Computed values

Formula & Symmetry & Method & Result & lab value \\
\hline
Li1 O2 & #12 & optB86b-vdW & theoretical density 1.94 g/cc; formation energy with respect to competing phases 144 meV/atom & - \\
Br2 I1 Li1 Sr1 & #194 & DFT-r2SCAN & net spin moment 0.00 μ_B/atom & - \\
TbTe & Fm-3m & DFT-PBE & mean atomic volume 29.5 A^3/atom & volume 28.40 Å³/atom (diffraction) \\
ScZrInN & P63mc & DFT-r2SCAN & mean atomic volume 17.3 A^3/atom & - \\